Calculated properties

Pb2STe (space group R-3m); DFT-LDA; V/N: 28 Å³ per atom
fluorite calcium fluoride, +0.5% biaxial strain parallel to (111); r2SCAN meta-GGA; hole effective mass (harmonic mean over directions): 1.983 m_0; strain energy per atom: 0.280 meV atom⁻¹; direction-averaged in-plane stress σ_ip (positive for tension): 0.682 GPa
orthorhombic ordered Ga0.25Al0.75P (space group Pmm2); r2SCAN meta-GGA; formation enthalpy: -0.3 eV/atom
Au2Ga3AlP6 (space group Cm); PET-OMat-S (machine-learned potential); V/N: 21 Å³ per atom
trigonal ordered W0.5Mo0.5SSe (space group P3m1); DFT-LDA; hole effective mass (harmonic mean over directions): 0.759 m_0
PbCdTe2 (space group R-3m), +1.5% biaxial strain in the (0001) plane, other dimensions held; DFT (PBE) (remark: doubtful); mean density of states in a window of roughly ±0.2 eV centred on E_F: 0.096 states/eV per atom
monoclinic ordered Sn0.375Si0.125Ge0.5 (space group Cm), +0.5% biaxial strain parallel to (001); GFN1-xTB (tight binding); V/N: 27 Å³ per atom
orthorhombic ScZrGa2 (space group Pmmm), +1% biaxial strain parallel to (001); DFT (PBEsol); cell length a: 3.074 Å; cell parameter along the b axis: 3.964 Å; c-axis length: 5.986 Å; density: 6.274 g/cm^3; average nearest-neighbor distance: 2.917 Å; shortest Sc–neighbor distance in the first coordination shell: 2.913 Å
alpha-quartz germanium dioxide; DFT-LDA (remark: doubtful); hole effective mass (harmonic mean over directions): 4.543 m_0
orthorhombic VPtNi (space group Imm2); r2SCAN meta-GGA; calculated bandgap: 0.0 eV
tetragonal Cs2LiInCl6 (space group P4/mmm); PET-OMat-S (machine-learned potential); V/N: 31 Å³ per atom [lab value: Cs2LiInCl6 (R-3m): volume 28.02 Å³/atom (diffraction)]
monoclinic Hf2TiC3 (space group P2/m), -3.6% biaxial strain parallel to (001), zero out-of-plane strain; DFT (PBEsol) (remark: doubtful); strain energy per atom: 63.07 meV atom⁻¹
tetragonal cobalt (space group I4/mmm); DFT (PBE); V/N: 11 Å³ per atom [lab value: Co (Fm-3m): volume 11.13 Å³/atom (291 K, diffraction)]
monoclinic Cu2CoF5 (space group C2/c); PBE+U; V/N: 12 Å³ per atom
KLaCrO4 (space group Cmmm), spins alternating (001) planes; DFT (PBEsol); magnetization M: 0.1 Bohr magnetons per atom
rhombohedral ordered Sc0.4In0.4Ga0.2N (space group R3m), ε = +3% along [0001], all other strain components zero; r2SCAN meta-GGA; hole effective mass (harmonic mean over directions): 0.477 m_0
trigonal Ga5AlN6 (space group P3m1); DFT (PBE); density: 5.493 g/cm^3; average nearest-neighbor distance: 1.950 Å; cell length a: 3.199 Å; c-axis length: 15.68 Å; mean N-site bond distance (CN = 4): 1.959 Å
B3 beryllium sulfide; GW (G0W0@LDA); calculated minimum vertical band gap: 7.192 eV
Ba2CeWS6 (space group P4/mmm); r2SCAN meta-GGA (remark: doubtful: it includes the strain energy of another functional's geometry); formation enthalpy: -1.6 eV/atom
La2AgZn (space group P4/mmm); PET-OMat-S (machine-learned potential); V/N: 27 Å³ per atom
rhombohedral Sr3VMnO8 (space group R3m); DFT (PBEsol); magnetization M: 0.2 Bohr magnetons per atom
orthorhombic ordered Na1.5Li0.5ZnS2 (space group Imm2); HSE06@PBE; calculated minimum vertical band gap: 2.661 eV
hexagonal ScHf5 (space group P-62m); PET-MAD-S 1.6 (machine-learned potential); V/N: 23 Å³ per atom
antifluorite magnesium stannide (space group Fm-3m), +1.5% [001]/[110] shear strain; revPBE; mean density of states in a window of roughly ±0.2 eV centred on E_F: 0.080 states/eV per atom